Simulation summary

With rVV10, we obtain for triclinic Al2Ge4O11 [No. 2] (using the Al2Si4O11 cell parameters) (remark: without LO-TO splitting) a highest zone-center phonon frequency of 1082 cm⁻¹.
Calculations on trigonal AgGa2Pd2 [No. 164] with hybrid DFT (HSE06) yield a density of states within about 0.2 eV of the Fermi level of 0.275 states/eV per atom.
Calculations on rhombohedral cesium hexafluoroarsenate [No. 166] with PET-OMAD-S+D3(BJ) (machine-learned potential) yield a lowest optical phonon at the zone centre (negative if imaginary) of 13.83 cm⁻¹.
Calculations on rhombohedral boron nitride (biaxially strained by +2% in the (0001) plane, cell otherwise fixed) with DD-RSH-CAM yield a calculated band gap of 6.29 eV. Experiment gives unstrained BN (3-layer polytype, R3m) an optical gap of 5.95 eV (8 K, micro-photoluminescence).
Calculations on hexagonal HgMg5O6 [No. 187] with DFT (r2SCAN) yield an onset of strong absorption (10 per μm) of 4.783 eV, a reflectance at 589 nm of 8.977 %, a refractive index at 589 nm of 1.835, an extinction coefficient at 589 nm of 0.163, a refractive index at 193 nm of 1.898 and an extinction coefficient at 193 nm of 0.436.
With hybrid DFT (HSE06), we obtain for monoclinic Ge2SnSr2 [No. 10] a volume of 28.3 Å³ per atom.
Calculations on tetragonal CuHfPdPt [No. 119] (under biaxial strain of +2.4% in the (001) plane) with DFT (r2SCAN) (remark: without LO-TO splitting) yield a highest zone-center phonon frequency of 169 cm⁻¹.
With hybrid DFT (HSE06), we obtain for trigonal AuCo2Sn2 [No. 156] (3 GPa) (remark: doubtful) a lowest optical phonon at the zone centre (negative if imaginary) of -70.75 cm⁻¹.